DFT results

formula & symmetry & experiment & functional & volume [Å³/atom] \\
\hline
Cs$_2$TeO$_3$ & #150 & - & HSE & 27 \\
brannerite-type ZnV$_2$O$_6$ & #12 & ZnV2O6 (C2): volume = 11.07 Å³/atom (diffraction) & r²SCAN & 11 \\